Simulation summary

| Crystal | Space group | System | measured | Functional | Remark | Enthalpy of formation [eV atom⁻¹] |
|---|---|---|---|---|---|---|
| ZrTiSi4 | Pmmn | - | - | DFT (PBEsol) | doubtful: it includes the strain energy of another functional's geometry | -0.7 |
| Th4AsP3Te4 | I-42m | - | - | DFT-LDA | doubtful: it includes the strain energy of another functional's geometry | -1.2 |
| Al5InP3As3 | Pm | - | - | DFT (PBEsol) | - | -0.4 |
| ordered Mg0.5Zn0.5Se | R3m | - | - | DFT (PBE) | doubtful: it includes the strain energy of another functional's geometry | -1.0 |
| Si5C3Ge2 | Cm | - | - | SCAN | doubtful: it includes the strain energy of another functional's geometry | 0.2 |
| 2H-NbS2 | P63/mmc | - | NbS2 (phase not stated): formation enthalpy -356 kJ/mol (298.15 K) | PBE+D3(BJ) | - | -1.2 |
| InAlSe3 | R3c | - | - | DFT (PBE) | doubtful: it includes the strain energy of another functional's geometry | -0.6 |
| La2Sb | I4/mmm | - | formation enthalpy -293.8 kJ/mol, or -1.015 eV/atom (300 K, direct-reaction isoperibol calorimetry) | revPBE | doubtful: it includes the strain energy of another functional's geometry | -0.9 |
| NbW3S4Se4 | R3m | 2D sheet, 1L nanosheet | - | PBE+D3(BJ) | - | -0.7 |
| ordered W0.5Mo0.5 | C2/m | - | - | PET-MAD-S 1.6 (machine-learned potential) | - | 0.0 |
| monoclinic KO3Cl | - | - | formation enthalpy -93.5 kcal/mol, or -0.8109 eV/atom (monoclinic, 298 K) | r2SCAN+rVV10 | doubtful: it includes the strain energy of another functional's geometry | -0.9 |
| HfZr2SnO8 | P-42m | - | - | SevenNet-0 (machine-learned potential) | - | -2.9 |
| B31 NiSi | - | - | formation enthalpy -86.3 kJ/mol | DFT (PBE) | - | -0.5 |
| KAgSiO3 | C2/c | - | - | SevenNet-l3i5 (machine-learned potential) | doubtful: it relaxed to a cell whose proportions differ from the given one's by over 8% | -1.8 |
| Hf2TaGe4Si2 | C222 | - | - | SCAN | doubtful: it includes the strain energy of another functional's geometry | -0.4 |
| KF | Fm-3m | - | formation enthalpy -568.61 kJ/mol, or -2.9466 eV/atom (B1, 298 K) | DFT (PBE) | - | -2.7 |
| Ge2SnN4 | Pm | - | - | MS2 | doubtful: it includes the strain energy of another functional's geometry | 0.1 |
| TiMoP2 | Imm2 | - | - | DFT (PBE) | - | -0.9 |
| ordered MoS0.5Se1.5 | Cm | - | - | PET-MAD-S 1.6 (machine-learned potential) | doubtful: it includes the strain energy of another functional's geometry | -0.8 |
| HfZr3Sn4Te16 | - | 2D sheet | - | DFT-LDA | - | -0.4 |
| WMoSeTe3 | Imm2 | - | - | rev-vdW-DF2 | - | -0.2 |
| LaFe2Si2 | I4/mmm | - | - | SevenNet-0 (machine-learned potential) | - | -0.7 |
| MoReSe4 | C2/m | - | - | r2SCAN+rVV10 | - | -0.5 |
| MnVAlB2 | C2/m | - | - | DFT (PBEsol) | - | -0.6 |